First-principles data

C4N5S3 in P-1, No. 2, uniaxial [010] strain of -2% by HSE06+D3(BJ) => computed band gap 0.00 eV
CuC6F5 in Cmcm, No. 63 by HSE06+D3 => computed band gap 3.75 eV
lead tin sulfide Pb3SnS4 in Pmma, No. 51 by HSE06 => computed band gap 0.70 eV
CH3N3O2Se in P-1, No. 2, at 4 GPa by DSH => computed band gap 6.76 eV
SrCdCr2O8 in I-4m2 by SCAN+rVV10 => computed band gap 2.53 eV
barium molybdenum vanadium oxide BaMoV2O8 in P-3m1, No. 164 by HSE06 => computed band gap 0.00 eV
francium mercury phosphide Fr4HgP2 in R-3m, No. 166 by HSE06 => computed band gap 0.84 eV
CuCd2ScTe4 in Aem2 by WC => computed band gap 0.92 eV
gold cadmium mercury bromide Au4CdHgBr8 in Amm2, No. 38, lattice parameters set to Ag4CdHgBr8 values by optB88-vdW => computed band gap 0.63 eV
dipotassium oxide (K2O), 2D form by WC => computed band gap 0.66 eV
CH7Ga3O in P-1, No. 2, at 1.5 GPa by DD-r²SCANH => computed band gap 4.25 eV
intermetallic Y3AgCd2 in P-3m1, No. 164 by HSEsol => computed band gap 0.00 eV
strontium copper cadmium germanide Sr2Cu2CdGe3 in Amm2, No. 38 by HISS => computed band gap 0.00 eV
rubidium silver holmium fluoride Rb2AgHoF6 in I4/m, No. 87, lattice parameters set to Rb2NaHoF6 values by CAM-B3LYP => computed band gap 7.87 eV
Cd3SnPb2As3Sb3 in Cm, No. 8 by r2SCAN => computed band gap 0.00 eV
Lu2Mn2O3Se2 in I4/mmm, No. 139, lattice parameters set to Lu2Fe2O3Se2 values by HSE06 (remark: doubtful) => computed band gap 0.81 eV
zirconium molybdenum germanide Zr4MoGe3 in I4/mcm, No. 140 by HSE06 => computed band gap 0.00 eV
niobium diselenide (NbSe2) in P63/mmc, No. 194, uniaxial [1-100] strain of +1.5% by MVS => computed band gap 0.00 eV [experiment: unstrained NbSe2 (P-6m2): band gap = 0 eV (a metal, no gap)]
copper indium telluride (CuInTe2) in I-42d, No. 122 by optB86b-vdW (remark: doubtful: the gap is so narrow that the bands may be crossed or inverted) => computed band gap 0.03 eV [experiment: band gap = 0.95 eV (chalcopyrite, 298 K)]
Cu4ZnHgSn2Se6Te2 in Cm, No. 8, uniaxially strained by +3% along [010], zero transverse strain by HSE03 => computed band gap 0.20 eV
Bi2SnTeSe4 in P1, No. 1 by GW (G0W0@HSE06) => computed band gap 1.35 eV
Cd4OS3 in Pmn21 by HSE06 => computed band gap 1.79 eV
Cr4AgHgSe8 in F-43m, spins parallel by HISS => computed band gap 0.00 eV
VSe in Cmcm by HSE06 => computed band gap 2.29 eV